Task: estimate the DFT (r2SCAN) result for hexagonal ordered Si0.5Sn0.5 (space group P63/mmc).
Answer: density of states within about 0.2 eV of the Fermi energy 0.474 states/eV per atom, mean Fermi speed 10.52 10⁵ m/s and E − E(P3m1) 323.8 meV/atom

Task: estimate the DFT (PBE) result for tetragonal AlFeV4 (space group P4/mcc).
Answer: net magnetic moment μ 0.00 μB/atom

Task: estimate the SevenNet-l3i5 (machine-learned potential) result for Pt4Bi7Sb (space group R3) (+1.8% shear strain between [1-100] and [11-20]).
Answer: energy difference ΔE with respect to the unstrained lattice 0.359 meV/atom and shear stress 0.245 GPa

Q: What does DFT (PBE) give for hexagonal Al2CuInO4 (space group P-6m2)?
A: The elastic constant C44 is 44.61 GPa, the Poisson's ratio (Hill) is 0.271, the longitudinal wave speed cL in a polycrystal is 6.942 km/s, the transverse elastic wave velocity in the polycrystal is 3.893 km/s and the elastic Debye temperature θD is 576.6 K.

Task: estimate the MACE-MPA-0 (machine-learned potential) result for orthorhombic Fe2MoB4 (space group Immm) (+1.5% axial strain in the [001] direction).
Answer: mean atomic volume 8.3 A^3/atom
Experiment gives unstrained Fe2MoB4 (Immm) a volume of 8.47 Å³/atom (diffraction).

Q: What does PBE+D3(BJ) give for monoclinic PtSnS4 (space group C2/m) (-1.5% axial strain in the [001] direction)?
A: The mean atomic volume is 20.8 A^3/atom.

Q: What does DFT (PBEsol) give for D0a Ni3Mo (at the lattice parameters of TaNi3)?
A: The calculated band gap is 0.00 eV.

Q: What does DFT (PBEsol) give for rhombohedral Ag2AuIrLu4 (space group R-3m)?
A: The calculated band gap is 0.00 eV.

Q: What does DFT (PBEsol) give for VTiCN (space group P4/mmm) (-2% uniaxial strain along [001])?
A: The lattice parameter along the a axis is 2.977 Å, the lattice constant c is 4.059 Å, the D_calc is 5.763 g/cm^3, the average nearest-neighbour interatomic distance is 2.030 Å, the minimum first-shell distance around C is 2.030 Å and the maximum first-shell C–neighbour separation r_max is 2.105 Å.

Q: What does MACE-MPA-0 (machine-learned potential) give for rock salt NiO (-2.4% (001) biaxial strain)?
A: The energy difference ΔE with respect to the unstrained lattice is 14.16 meV/atom and the average in-plane stress (σxx + σyy)/2 (tensile > 0) is -10.27 GPa.

Task: estimate the DFT (PBE) result for monoclinic AlSc6YN8 (space group C2/m) (+1.6% axial strain in the [001] direction).
Answer: lattice parameter along the a axis 10.11 Å, unit-cell parameter b 4.550 Å, lattice constant c 9.123 Å, D_calc 4.409 g/cm^3, average nearest-neighbour interatomic distance 2.202 Å and minimum first-shell distance around Sc 2.194 Å

Task: estimate the DFT (r2SCAN) result for monoclinic ordered PbGe0.25Sn0.75 (space group P2) (+2% axial strain in the [001] direction).
Answer: maximum first-shell Pb–neighbour separation r_max 2.977 Å and ⟨ε⊥⟩ -0.689 %

Task: estimate the DFT (PBEsol) result for Ti (space group Im-3m).
Answer: mean atomic volume 16.5 A^3/atom
Experiment gives Ti (Im-3m) a volume of 17.68 Å³/atom (298 K, diffraction).

Task: estimate the DFT (PBEsol) result for cubic SnPtCdLi (space group F-43m) (at the lattice parameters of LiMgPtSn).
Answer: lowest optical phonon frequency at Γ (imaginary shown as negative) 128.0 1/cm

Task: estimate the DFT (r2SCAN) result for CaF2-type Al2Pt.
Answer: elastic constant C44 50.40 GPa

Task: estimate the DFT (PBE) result for trigonal GaInCu2O4 (space group P-3m1) (+1.6% (10-10) biaxial strain).
Answer: energy difference ΔE with respect to the unstrained lattice 5.405 meV/atom and average in-plane stress (σxx + σyy)/2 (tensile > 0) 4.168 GPa